- Al3 As2 Sb1 (space group P3m1), uniaxial strain ε = +1.5% along [1-100]: DFT (PBE) calculated smallest direct gap 0.295 eV
- magnesium oxide (space group F-43m): DFT (PBE) V/N 12 Å³/atom [measured: MgO (Fm-3m): volume = 9.35 Å³/atom (300 K, diffraction)]
- manganese silicon nitride (space group Pna2_1), +3.6% (001) biaxial strain: DFT (PBEsol) maximum first-shell bond length around manganese 2.125 Å, out-of-plane strain normal to (001) -2.746 %
- As3 Ga8 N5 (space group P3m1): rev-vdW-DF2 mass per unit volume 4.931 g/cm^3, average distance from each atom to its closest neighbor 2.144 Å, a 3.209 Å, mean bond length between the As site and its 3 nearest neighbours 2.657 Å
- Ag3 Al2 Cu3 (space group R-3m), -1.2% (0001) biaxial strain: EAM (force field) strain-induced change in total energy 2.120 meV/atom, average in-plane stress (tensile positive) -1.877 GPa
- Fe2 Mn1 Ni9 (space group P4/mmm): MACE-MPA-0 (machine-learned potential) bulk modulus B 201 GPa
- Ruddlesden-Popper barium orthostannate: DFT (PBE) V/N 17 Å³/atom [measured: volume = 16.17 Å³/atom (diffraction)]
- boron nitride, atomically thin sheet: HSEsol electron affinity 0.9 eV
- Au1 Cu1 In2 Sn4 (space group P-3m1): DFT (PBEsol) enthalpy of formation 0.0 eV atom⁻¹
- Si2CGe (space group R3m), +3% uniaxial strain along [0001]: r²SCAN+rVV10 V/N 15 Å³/atom
- Hf3 Mg1 O10 Sr4 (space group I-4m2): CHGNet 0.3.0 (machine-learned potential) (remark: without LO-TO splitting) ω_max(Γ) 722 cm⁻¹
- Ru1 Si2 (space group Fm-3m): vdW-DF-cx DOS near EF (about ±0.2 eV) 0.774 states/eV per atom, average Fermi velocity 5.372 10⁵ m/s
- P7 Pt4 Sb1 (space group R3): MACE-MPA-0 (machine-learned potential) bulk modulus B 172 GPa
- Ge1 S1 Sn1 Te1 (space group R3m): revTPSS (remark: doubtful: the gap is so narrow that the bands may be inverted) hole eff. mass (directional harmonic avg.) 0.162 m₀
- cubic perovskite barium titanate, -1.6% (001) biaxial strain: GW (G₀W₀@PBE) calculated smallest direct gap 3.136 eV [measured: unstrained BaTiO3 (Pm-3m): band gap = 3.41 eV (thermal gap from high-temperature equilibrium conductivity (above 600 C), conductivity minimum vs PO2)]
- zincblende beryllium sulfide (space group F-43m): GW (G₀W₀@PBE) calculated smallest direct gap 7.242 eV